In experiments on In3AlP4 (alloy, P63mc), the band gap is 2.05 eV (nanostructure, 300 K, cathodoluminescence). In3AlP4 (R3m) (+1.5% shear strain between [11-20] and [0001]) was studied in hybrid DFT (HSE06), where its theoretical minimum vertical band gap equals 1.898 eV.

Within DFT (LDA), SrIrPdGa₂ intermetallic (I4̄m2, no. 119) is found to have a formation enthalpy of -0.7 eV per atom.

Within DFT (PBEsol), HgAs2 (P-3m1) is found to have an elastic modulus C44 of 16.72 GPa, a Poisson's ratio (Voigt–Reuss–Hill average) of 0.313, a polycrystalline P-wave velocity of 2.697 km s⁻¹, an aggregate shear-wave velocity V_S of 1.407 km s⁻¹ and a Debye temperature Θ_D from the average sound velocity of 166.4 K.

Within DFT (r2SCAN), Li₂TlPO₄ (I4̄2m, no. 121) (remark: without LO-TO splitting) is found to have a maximum zone-center phonon frequency (no LO-TO splitting) of 983 cm-1.

Within HSE12, CdHgSTe (Cm, no. 8) ([010]–[001] shear strain: +2.4%) is found to have a theoretical minimum vertical band gap of 0.908 eV, an E_strain of 0.998 meV atom⁻¹ and a tangential stress of 0.443 GPa.

Au3Cu (Pm-3m) (-1.5% uniaxial strain along [111]) was studied in PET-OMAD-S (machine-learned potential), where its lowest q = 0 optical phonon frequency ν_opt (minus sign if imaginary) equals 84.14 cm-1.

SrNiRuGe2 (I-4m2) was studied in MACE-MPA-0 (machine-learned potential), where its arithmetic mean of the Voigt and Reuss shear moduli equals 38.92 GPa, its Young's modulus (Voigt–Reuss–Hill average) equals 97.97 GPa, its elastic modulus C11 equals 127.7 GPa, its elastic modulus C12 equals 31.98 GPa, its elastic modulus C13 equals 51.52 GPa and its elastic modulus C33 equals 86.96 GPa.

KIrSe2 (P-3m1) was studied in DFT (PBEsol), where its Debye temperature Θ_D from the average sound velocity equals 257.6 K.

SrCa₂Zn₂ intermetallic (Cmmm, no. 65) was studied in PBEsol+U, where its volume per atom equals 30 A^3/atom.

Within DFT (r2SCAN), Ca₅AsP₇ (Cm, no. 8) is found to have an a-axis length of 6.955 Å, a b-axis length of 11.93 Å, a length of lattice vector c of 7.513 Å, a mass per unit volume of 2.758 g/cm^3, an average nearest-neighbor distance ⟨d_NN⟩ of 2.460 Å and an angle between the a and c axes of the conventional cell of 108.1 degrees.

Within DFT (LDA), the titanium silicide TiSi (P4/mmm, no. 123) (with the lattice vectors of TiAl) (remark: doubtful) is found to have a N(E) within ~0.2 eV of E_F of 0.556 states/eV per atom.

Within DFT (PBEsol), the zirconium nickel silicide ZrNi₂Si₂ (I4/mmm, no. 139) (-0.75% uniaxial strain parallel to [001]) is found to have a 300 K lattice-scattering resistivity in the basal plane of 15.38 uOhm cm, a phonon-limited resistivity along the c axis at room temperature of 8.638 uOhm cm, a λ of 0.287 and an electronic mean free path at room temperature of 8.613 nm.

Within Stillinger-Weber (force field), the mercury zinc selenide HgZnSe₂ (Cm, no. 8) (4 GPa) is found to have a lowest q = 0 optical phonon frequency ν_opt (minus sign if imaginary) of 50.87 cm-1.

Measurements on unstrained MgB2 (P6/mmm) find a volume of 9.68 Å³/atom (diffraction). Within DFT (LDA), AlB2-type MgB2 (P6/mmm) (+1.5% uniaxial strain along [11-20]) is found to have a volume per atom of 9 A^3/atom.

Within DFT (r2SCAN), Rb₂V₂Br₃Cl₃ (Pm, no. 6) (remark: not the ground state) is found to have a largest normal-mode wavenumber at the simulation cell's Brillouin-zone center of 314.1 cm-1.

Within PET-OMAD-S+D3(BJ) (machine-learned potential), the strontium calcium silver sulfide SrCaAg₄S₄ (C2/m, no. 12) is found to have a lowest q = 0 optical phonon frequency ν_opt (minus sign if imaginary) of 46.14 cm-1.

Within DFT (PBEsol), the rubidium copper selenide RbCu₃Se₂ (P3̄m1, no. 164) (remark: without LO-TO splitting) is found to have a maximum zone-center phonon frequency (no LO-TO splitting) of 343 cm-1.

Within r2SCAN+rVV10, the zirconium titanium tantalum nitride ZrTi₂TaN₄ (P2/m, no. 10) is found to have a N(E) within ~0.2 eV of E_F of 0.412 states/eV per atom.

ZrAu₆Al intermetallic (P4/mmm, no. 123) was studied in WC, where its N(E) within ~0.2 eV of E_F equals 0.596 states/eV per atom.

Within DFT (PBEsol), the scandium rhodium hydride ScRhH₆ (R3̄m, no. 166) is found to have a N(E) within ~0.2 eV of E_F of 0.049 states/eV per atom, an arithmetic mean of the Voigt and Reuss shear moduli of 43.65 GPa, a Young's modulus (Voigt–Reuss–Hill average) of 113.3 GPa, an elastic modulus C11 of 170.9 GPa, an elastic modulus C12 of 56.20 GPa and an elastic modulus C13 of 59.91 GPa.

In₄P₃As (P3m1, no. 156) was studied in PBEsol+D3, where its formation enthalpy equals -0.2 eV per atom.

Within DFT (r2SCAN), Ba₂SrNa intermetallic (Cmmm, no. 65) (with the lattice vectors of Ba₂SrCa) (remark: doubtful) is found to have a ⟨v_F⟩ of 2.747 10⁵ m/s.

LaAlCl6 (Fm-3m) was studied in EV93, where its mean electronic dielectric constant ε_∞ equals 2.799, its mean long-wavelength refractive index equals 1.673 and its birefringence (n_e − n_o) equals 0.000.

Within hybrid DFT (HSE06), TaPO5 (P4/nmm) (at 10 GPa) is found to have a theoretical E_gap of 5.4 eV.